Simulation summary

According to HSE06 hybrid DFT, Sc$_2$AlN$_3$ (space group I4/mmm, #139) (+2% biaxial strain in the (001) plane) has a computed minimum direct energy gap of 1.493 eV, an energy difference ΔE with respect to the unstrained lattice of 10.01 meV per atom and an average in-plane stress (tensile positive) of 7.469 GPa.
According to r2SCAN meta-GGA, strontium zincate (SrZnO$_2$) (space group Cmcm, #63) has a computed minimum direct energy gap of 2.705 eV. Experiment gives SrZnO2 (Pnma) a band gap of 3.95 eV (nanostructure, optical absorption edge).
According to DFT (PBEsol), NaMgSb (space group P4/nmm, #129) has a computed minimum direct energy gap of 1.136 eV.
At the DFT-LDA level, ordered AlSb$_{0.6}$As$_{0.4}$ (space group Cm, #8) shows a computed minimum direct energy gap of 1.425 eV.
According to PBEsol+D3(BJ), ordered Mg$_{0.6}$Zn$_{0.4}$O (space group R$\bar{3}$m, #166) has a computed minimum direct energy gap of 2.882 eV.
At the r2SCAN meta-GGA level, Pb$_2$Sn$_2$ZnTe$_5$ (space group P3m1, #156) shows a computed minimum direct energy gap of 0.815 eV.
According to HSE06 hybrid DFT, SrSnSSe (space group Pmm2, #25) has a computed minimum direct energy gap of 0.681 eV.
At the TPSSh level, rubidium hexafluoridobromate(V) (RbBrF$_6$) (space group R$\bar{3}$m, #166) shows a computed minimum direct energy gap of 5.025 eV.
At the r2SCAN meta-GGA level, SnB2TiO6 (space group R-3) shows a computed minimum direct energy gap of 2.270 eV.
At the HSE06 hybrid DFT level, ordered Ba0.5Sr0.5SeO3 (space group R-3) shows a computed minimum direct energy gap of 5.953 eV.
At the DFT (PBEsol) level, BaMg$_2$SeS$_2$ (space group Immm, #71) (+3% uniaxial strain along [001]) shows a computed minimum direct energy gap of 1.606 eV.
At the LC-ωPBE level, ZrS3 (space group P21/m) shows a computed minimum direct energy gap of 6.950 eV. As measured, ZrS3 (P21/m) has a smallest direct gap of 2.57 eV (ZrSe3 type, single crystal, E perpendicular to b, optical absorption).
According to MS0, Sn$_3$ZnO$_4$ (space group Amm2, #38) (-2% biaxial strain in the (001) plane) has a computed minimum direct energy gap of 2.174 eV.
At the evGW0@r2SCAN level, BeZn2CdSe4 (space group P-42m) shows a computed minimum direct energy gap of 2.764 eV.
According to DFT-LDA, ordered Mg$_{0.25}$Zn$_{0.75}$S (space group C2/m, #12) (on the lattice of MgCd3S4) has a computed minimum direct energy gap of 1.198 eV. In the lab, Mg0.25Zn0.75S (alloy, P63mc) shows a band gap of 3.95 eV (film, 300 K, optical transmission).
According to DD-r2SCANH, orthorhombic lanthanum yttriate (space group Pnma, #62) (-2.4% biaxial strain in the (001) plane) has a computed minimum direct energy gap of 7.258 eV.
At the HSE06+D3(BJ) level, MoSSe (space group P3m1) shows a computed minimum direct energy gap of 1.518 eV.
According to HSE06 hybrid DFT, CsSbO$_2$ (space group C2/c, #15) has a computed minimum direct energy gap of 3.398 eV.
According to r2SCAN+D4+SOC, KTlS$_3$ (space group Cmc2$_1$, #36) (+3.38% shear strain between [001] and [010]) has a computed minimum direct energy gap of 0.976 eV.
At the mBEEF level, YScAl$_2$N$_4$ (space group C2/m, #12) (+2.4% biaxial strain in the (010) plane, other dimensions held) shows a computed minimum direct energy gap of 2.065 eV.
At the PBE0 level, LaGaOSe2 (space group Aem2) shows a computed minimum direct energy gap of 2.780 eV.
At the r2SCAN0 level, Lu7InO12 (space group Pm) shows a computed minimum direct energy gap of 5.118 eV.
According to PBE0, Al$_5$As$_3$Bi$_2$ (space group R3m, #160) has a computed minimum direct energy gap of 1.159 eV.
According to HLE17, NaScPb$_2$O$_6$ (space group R3, #146) (+1% biaxial strain in the (10-10) plane) has a computed minimum direct energy gap of 1.268 eV.
According to r2SCAN meta-GGA, sodium antimony hexafluoride (NaSbF$_6$) (space group R$\bar{3}$, #148) (on the lattice of NaBiF6) has a computed minimum direct energy gap of 6.112 eV.
According to HSE06 hybrid DFT, RbCN (space group Pmmn, #59) has a computed minimum direct energy gap of 7.138 eV.
At the WC level, HfRuIrAl (space group F-43m) (on the lattice of TiRuIrAl) shows a computed minimum direct energy gap of 0.240 eV.
At the r2SCAN+D3(BJ)-ATM level, RbLi2YCl6 (space group R-3, #148) shows a computed minimum direct energy gap of 5.936 eV.
At the rev-vdW-DF2 level, niobyl phosphate (NbPO$_5$) (space group P4/nmm, #129) (-0.8% biaxial strain in the (100) plane) shows a computed minimum direct energy gap of 3.667 eV.
At the HSE06 hybrid DFT level, ordered Mg$_{0.75}$Cd$_{0.25}$O (space group Cmmm, #65) (at 15 GPa) shows a computed minimum direct energy gap of 4.648 eV.
According to rev-vdW-DF2, AgIrS$_2$ (space group P$\bar{3}$m1, #164) has a computed minimum direct energy gap of 0.611 eV.
At the HSE06 hybrid DFT level, ordered AlAs$_{0.75}$Sb$_{0.25}$ (space group P3m1, #156) shows a computed minimum direct energy gap of 1.315 eV.